Measurements on unstrained Ta (Im-3m) find a volume of 18.01 Å³/atom (diffraction). We ran DFT (PBE) on bcc Ta (-0.5% biaxial strain parallel to (001)) and found that its volume is 18 Å³/atom. Experiment gives Ir (Fm-3m) a product of resistivity and mean free path of 3.8 10⁻¹⁶ Ω m² (film, 295 K, by Fuchs' model, Fuchs-Sondheimer fit of resistivity against thickness). We ran DFT (PBE) on Ir and found that its density of states within about 0.2 eV of the Fermi level is 0.915 states/eV per atom, its mean Fermi velocity is 7.894 10⁵ m/s, its Drude plasma energy (mean over directions) is 10.72 eV and its resistivity times mean free path, ρλ (mean over directions) is 3.669 10⁻¹⁶ Ω m². We ran DFT (PBEsol) on L10 ZnNi and found that its density of states within about 0.2 eV of the Fermi level is 0.294 states/eV per atom, its mean Fermi velocity is 7.803 10⁵ m/s, its shear modulus (Hill average) is 70.46 GPa, its Young's modulus (Hill average) is 186.1 GPa, its elastic constant C11 is 261.3 GPa and its elastic constant C12 is 100.2 GPa. We ran DFT (PBEsol) on SrGaSnH (P3m1) (+4.5% uniaxial strain along [0001]) and found that its calculated smallest direct gap is 0.598 eV. We ran DFT (PBEsol) on ZnK₄AsP (R3m, #160) and found that its transverse speed of sound in a polycrystal is 1.921 km/s and its elastic Debye temperature is 196.1 K. When rock-salt HfC (Fm-3m) (at 8 GPa) is calculated with r2SCAN meta-GGA (remark: without LO-TO splitting), the highest zone-center phonon is 448 cm-1. When RbO₃Cl (R3m, #160) is calculated with DFT-LDA, the calculated smallest direct gap is 5.089 eV. We ran DFT (PBEsol) on ZnSr₂N₂ (I4/mmm, #139) (remark: doubtful) and found that its hole mass (harmonic mean over directions) is 0.745 m_e. When HfTiWC2 (R3m) is calculated with MACE-MPA-0 (machine-learned potential), the formation energy is -0.6 eV/atom. When ZnCa₂P₂ (I4/mmm, #139) is calculated with PBEsol+D3(BJ), the elastic constant C11 is 93.87 GPa, the elastic constant C12 is 39.21 GPa, the elastic constant C13 is 5.03 GPa, the elastic constant C33 is 113.2 GPa and the elastic constant C44 is -5.95 GPa. We ran DFT (PBEsol) on WMoBSi (P3m1) and found that its volume is 13 Å³/atom. When In2GaN3 (P-3m1) (+1% biaxial strain in the (0001) plane) is calculated with MACE-MPA-0 (machine-learned potential), the volume is 12 Å³/atom. As measured, BaFCl (P4/nmm) at ambient pressure has a volume of 23.56 Å³/atom (diffraction). When matlockite-type BaFCl (at a pressure of 6 GPa) is calculated with DFT-LDA, the volume is 20 Å³/atom. When In (I4/mmm) is measured, the volume is 26.02 Å³/atom (diffraction). We ran DFT (PBEsol) on face-centered tetragonal In and found that its volume is 26 Å³/atom. We ran PET-OMat-S (machine-learned potential) on CoCuAl3 (P3m1) (remark: without LO-TO splitting) and found that its highest zone-center phonon is 369 cm-1. In the lab, TaAl3 (I4/mmm) shows a resistivity of 141.9 μΩ cm. We ran r2SCAN meta-GGA on D022 TaAl3 (I4/mmm) (remark: doubtful) and found that its resistivity from phonons at 300 K (in the basal plane) is 22.66 μΩ cm, its resistivity from phonons at 300 K (along c) is 23.73 μΩ cm, its electron-phonon coupling constant λ is 0.107 and its electrons' mean free path at 300 K is 34.15 nm.